compound, symmetry, case, functional, remark, highest optical phonon frequency at Γ [cm-1], expt.
ordered Sc₀.₅In₀.₅N, No. 156, -, DFT-PBEsol, without LO-TO splitting, 619, -
ordered Ga₀.₅Sc₀.₅N, No. 160, on the lattice of GaAlN2, DFT-PBEsol, without LO-TO splitting, 774, -
RbLiO, P4/nmm, -, PET-OMAD-S (machine-learned potential), doubtful: it relaxed to a cell whose proportions differ from the given one's by over 8%; without LO-TO splitting, 558, -
zinc-blende GaP, No. 216, +1.6% biaxial strain in the (001) plane, DFT-PBEsol, without LO-TO splitting, 349, "unstrained GaP (F-43m): highest zone-centre phonon 366 cm⁻¹ (300 K, infrared reflectivity)"